Calculated properties

A Ge-on-P substitution in Al<sub>2</sub>PBi (I-42d) (substituted fraction x = 1/8) was studied in HSE06, where its computed largest spacing between adjacent energy levels near the Fermi level equals 1.157 eV and its computed HOMO-LUMO energy gap ΔE<sub>HL</sub> equals 0.000 eV. Within r²SCAN, the neutral Sb vacancy (site 1 of 2) in Al<sub>8</sub>P<sub>5</sub>Sb<sub>3</sub> (Amm2) (supercell size: 32 atoms) is found to have a computed largest spacing between adjacent energy levels near the Fermi level of 0.301 eV and a computed HOMO-LUMO energy gap ΔE<sub>HL</sub> of 0.301 eV. Within HSE06, P substituting for Te in Cd4MnSe4Te (I-4) (1 in 4) is found to have a computed largest spacing between adjacent energy levels near the Fermi level of 1.249 eV, a total spin moment per cell of 19 μ_B and a maximum site-projected spin moment of 4.449 μ_B. K<sub>2</sub>NiBr<sub>5</sub> (I4mm) was studied in HISS (remark: doubtful), where its computed largest spacing between adjacent energy levels near the Fermi level equals 1.716 eV. Within PBEsol, Li<sub>8</sub>TeSe<sub>3</sub>O<sub>16</sub> (P2) (remark: doubtful) is found to have a computed largest spacing between adjacent energy levels near the Fermi level of 2.247 eV. Within HISS, a Pd-on-Ti substitution in anatase TiO<sub>2</sub> (I4<sub>1</sub>/amd) (5.56% Pd substitution) is found to have a computed largest spacing between adjacent energy levels near the Fermi level of 4.180 eV and a computed HOMO-LUMO energy gap ΔE<sub>HL</sub> of 4.180 eV. As measured, undoped TiO2 (anatase, I41/amd) has a band gap of 3.2 eV. monazite-type CaSeO<sub>4</sub> was studied in TASK, where its computed largest spacing between adjacent energy levels near the Fermi level equals 5.771 eV and its computed HOMO-LUMO energy gap ΔE<sub>HL</sub> equals 5.771 eV. Within DSH, Fe3Al2Si3 (P-1) is found to have a computed largest spacing between adjacent energy levels near the Fermi level of 0.978 eV and a computed HOMO-LUMO energy gap ΔE<sub>HL</sub> of 0.978 eV. In the lab, Fe3Al2Si3 (P-1) shows a band gap of 0.18 eV (polycrystal, Arrhenius plot of resistivity). Within HSE06, TiHf<sub>2</sub>NbO<sub>8</sub> (Cmmm) is found to have a computed largest spacing between adjacent energy levels near the Fermi level of 2.069 eV, a computed HOMO-LUMO energy gap ΔE<sub>HL</sub> of 1.851 eV and a maximum site-projected spin moment of 0.752 μ_B. chalcopyrite AgInSe2 (I-42d) was studied in HSE06, where its computed largest spacing between adjacent energy levels near the Fermi level equals 1.052 eV and its computed HOMO-LUMO energy gap ΔE<sub>HL</sub> equals 1.052 eV. As measured, it has a band gap of 1.24 eV (chalcopyrite, 300 K). The neutral As vacancy (next to 2 Ga and 2 In) in In<sub>2</sub>Ga<sub>3</sub>AlAs<sub>6</sub> (P2) (supercell size: 24 atoms) was studied in HSE06, where its computed largest spacing between adjacent energy levels near the Fermi level equals 0.876 eV and its computed HOMO-LUMO energy gap ΔE<sub>HL</sub> equals 0.000 eV. A P-on-Se substitution (next to 1 Ga and 2 In) in In<sub>3</sub>GaSe<sub>2</sub>S<sub>2</sub> (Cm) (substituted fraction x = 1/6) was studied in rVV10, where its computed largest spacing between adjacent energy levels near the Fermi level equals 0.416 eV and its computed HOMO-LUMO energy gap ΔE<sub>HL</sub> equals 0.000 eV.